Computed values

With HSE06, we obtain for ZrNbSi2As2 in P4mm (on the lattice of TiNbSi2As2) a near-Fermi-level density of states (DOS, window half-width ≈ 0.2 eV) of 0.204 states/eV per atom.
Experimentally, YB2C2 (P4/mbm) has a shear modulus of 87 GPa (polycrystal) and a Young's modulus of 207 GPa (polycrystal). With r2SCAN, we obtain for YB2C2 in I4/mcm a near-Fermi-level density of states (DOS, window half-width ≈ 0.2 eV) of 0.159 states/eV per atom, a Hill shear modulus of 121.7 GPa, a Young's modulus (Voigt–Reuss–Hill average) of 299.0 GPa, an elastic stiffness coefficient c11 of 513.9 GPa, an elastic stiffness coefficient c12 of 226.7 GPa and an elastic stiffness coefficient c13 of 33.38 GPa.
Calculations on Ta2Rh in I4/mcm, tetragonal (in the Ta2Co lattice) with HSEsol yield a near-Fermi-level density of states (DOS, window half-width ≈ 0.2 eV) of 0.466 states/eV per atom.
Calculations on TiPdAu in I4mm (-0.5% biaxial strain in the (110) plane) with MS0 yield a near-Fermi-level density of states (DOS, window half-width ≈ 0.2 eV) of 0.399 states/eV per atom, an average Fermi velocity of 4.440 10⁵ m/s, a strain energy of 1.077 meV atom⁻¹ and an average in-plane normal stress (+ tensile, − compressive) of -2.127 GPa.
With MGGAC, we obtain for B27 TiSi (under biaxial strain of -0.5% in the (001) plane) a near-Fermi-level density of states (DOS, window half-width ≈ 0.2 eV) of 0.260 states/eV per atom.
With vdW-DF3-opt1, we obtain for BaMgGe in P4/nmm, tetragonal a near-Fermi-level density of states (DOS, window half-width ≈ 0.2 eV) of 0.111 states/eV per atom.
Calculations on SrNiBr6 in R-3m, rhombohedral (in the RaNiBr6 lattice) with rSCAN yield a near-Fermi-level density of states (DOS, window half-width ≈ 0.2 eV) of 0.364 states/eV per atom.
With MS1, we obtain for MnGa in P213, cubic a near-Fermi-level density of states (DOS, window half-width ≈ 0.2 eV) of 0.584 states/eV per atom, a spin polarization ratio near the Fermi energy of -71.18 % and a highest spin magnetic moment among all atomic sites of 3.250 μB.
With r2SCAN, we obtain for Nb3CN2 in Cm, monoclinic a near-Fermi-level density of states (DOS, window half-width ≈ 0.2 eV) of 0.437 states/eV per atom, a direction-averaged Drude plasma frequency of 3.736 eV and an orientationally averaged ρλ figure of merit of 13.75 10⁻¹⁶ Ω m².
With LDA, we obtain for Mg2AuAg in Fm-3m, cubic a near-Fermi-level density of states (DOS, window half-width ≈ 0.2 eV) of 0.277 states/eV per atom and an average Fermi velocity of 12.51 10⁵ m/s.
Calculations on AuPd in I41/amd, tetragonal with LDA (VWN) yield a near-Fermi-level density of states (DOS, window half-width ≈ 0.2 eV) of 0.849 states/eV per atom.
Calculations on NbRuPdCu in Pmmm, orthorhombic with AM05 yield a near-Fermi-level density of states (DOS, window half-width ≈ 0.2 eV) of 0.268 states/eV per atom and an average Fermi velocity of 4.473 10⁵ m/s.
With HSE06, we obtain for AgGeSb in F-43m, cubic a near-Fermi-level density of states (DOS, window half-width ≈ 0.2 eV) of 0.135 states/eV per atom.
With PBEsol, we obtain for A15 V3Si in Pm-3n, cubic ([111] axis strained uniaxially by +1.6%) a near-Fermi-level density of states (DOS, window half-width ≈ 0.2 eV) of 1.487 states/eV per atom, a strain energy of 1.208 meV atom⁻¹ and a uniaxial normal stress (compression negative) of 2.662 GPa.
Calculations on RbPtF6 in R-3m with r2SCAN (remark: doubtful: the cell's symmetry or starting geometry may have kept it from a lower structure) yield a near-Fermi-level density of states (DOS, window half-width ≈ 0.2 eV) of 1.491 states/eV per atom.
With OFR2, we obtain for Ti3MoIr2 in Cmmm (+1% biaxial strain in the (001) plane, other dimensions held) a near-Fermi-level density of states (DOS, window half-width ≈ 0.2 eV) of 0.409 states/eV per atom, a strain energy of 4.140 meV atom⁻¹ and an average in-plane normal stress (+ tensile, − compressive) of 5.070 GPa.
With PBEsol, we obtain for YRh2Sn in I4/mmm, tetragonal a near-Fermi-level density of states (DOS, window half-width ≈ 0.2 eV) of 0.384 states/eV per atom, an average Fermi velocity of 5.549 10⁵ m/s, a Hill shear modulus of 55.52 GPa, a Young's modulus (Voigt–Reuss–Hill average) of 148.7 GPa, an elastic stiffness coefficient c11 of 208.4 GPa and an elastic stiffness coefficient c12 of 114.9 GPa.
Calculations on Si3C in C2/m (-0.75% biaxial strain in the (001) plane) with PBEsol yield a near-Fermi-level density of states (DOS, window half-width ≈ 0.2 eV) of 0.261 states/eV per atom.
When Mn3Si (Fm-3m) is measured, the ordered moment is 1.72 μB (DO3, for Mn, B site). With WC, we obtain for Mn3Si in Fm-3m, cubic (remark: doubtful) a near-Fermi-level density of states (DOS, window half-width ≈ 0.2 eV) of 1.029 states/eV per atom, an average Fermi velocity of 1.808 10⁵ m/s, a spin polarization ratio near the Fermi energy of 66.12 % and a highest spin magnetic moment among all atomic sites of 2.098 μB.
Calculations on NbWMo2 in Imm2, orthorhombic with HSE06 yield a near-Fermi-level density of states (DOS, window half-width ≈ 0.2 eV) of 0.353 states/eV per atom and an average Fermi velocity of 8.761 10⁵ m/s.
Calculations on VS in Pnma (-0.5% biaxial strain in the (001) plane) with PBEsol yield a near-Fermi-level density of states (DOS, window half-width ≈ 0.2 eV) of 0.897 states/eV per atom, a strain energy of 0.590 meV atom⁻¹ and an average in-plane normal stress (+ tensile, − compressive) of -1.441 GPa.
With HSE06, we obtain for Cs2HgI in Cmcm (on the lattice of Cs2HgBr) a near-Fermi-level density of states (DOS, window half-width ≈ 0.2 eV) of 0.426 states/eV per atom.
Calculations on Ta2NbV3C3 in P3m1, trigonal with HSE06 (remark: doubtful: the average over energy may be far from the value at the Fermi level itself, and can even change the other way) yield a near-Fermi-level density of states (DOS, window half-width ≈ 0.2 eV) of 0.262 states/eV per atom.
With PBEsol, we obtain for PdIn in R-3m, rhombohedral a near-Fermi-level density of states (DOS, window half-width ≈ 0.2 eV) of 0.371 states/eV per atom, an average Fermi velocity of 8.484 10⁵ m/s, a direction-averaged Drude plasma frequency of 6.998 eV, a bare in-plane plasma frequency ω_p,ab of 6.224 eV, a bare c-axis plasma frequency ω_p,c of 8.335 eV and an orientationally averaged ρλ figure of merit of 10.36 10⁻¹⁶ Ω m².
Calculations on Mg2Ti2Pd in I4/mmm, tetragonal with WC yield a near-Fermi-level density of states (DOS, window half-width ≈ 0.2 eV) of 1.140 states/eV per atom.
Calculations on CuGaSn2O6 in R3 with r2SCAN+rVV10 (remark: doubtful: the average over energy may be far from the value at the Fermi level itself, and can even change the other way) yield a near-Fermi-level density of states (DOS, window half-width ≈ 0.2 eV) of 0.730 states/eV per atom.
With BEEF-vdW, we obtain for Mo2PtNi in Pmm2, orthorhombic (in the Mo2PtAg lattice) a near-Fermi-level density of states (DOS, window half-width ≈ 0.2 eV) of 0.972 states/eV per atom and an average Fermi velocity of 2.948 10⁵ m/s.
With r2SCAN-L, we obtain for ordered HfSe1.5Te0.5 in Cm, monoclinic (at 8 gigapascals) a near-Fermi-level density of states (DOS, window half-width ≈ 0.2 eV) of 0.111 states/eV per atom.
Calculations on Co5Pd in P-3m1, trigonal (at 10 gigapascals) with WC yield a near-Fermi-level density of states (DOS, window half-width ≈ 0.2 eV) of 1.085 states/eV per atom, a spin polarization ratio near the Fermi energy of -69.95 % and a highest spin magnetic moment among all atomic sites of 1.735 μB.
With HSE06, we obtain for ordered Hf2In0.5Al0.5 in P-6m2, hexagonal a near-Fermi-level density of states (DOS, window half-width ≈ 0.2 eV) of 0.734 states/eV per atom.
Calculations on TaIrCu2 in I4/mmm, tetragonal with SCAN yield a near-Fermi-level density of states (DOS, window half-width ≈ 0.2 eV) of 0.434 states/eV per atom and an average Fermi velocity of 5.280 10⁵ m/s.
With HSE06, we obtain for Hf2Mo in P-3m1, trigonal a near-Fermi-level density of states (DOS, window half-width ≈ 0.2 eV) of 0.826 states/eV per atom, a Hill shear modulus of 44.15 GPa, a Young's modulus (Voigt–Reuss–Hill average) of 120.0 GPa, an elastic stiffness coefficient c11 of 212.1 GPa, an elastic stiffness coefficient c12 of 141.8 GPa and an elastic stiffness coefficient c13 of 86.95 GPa.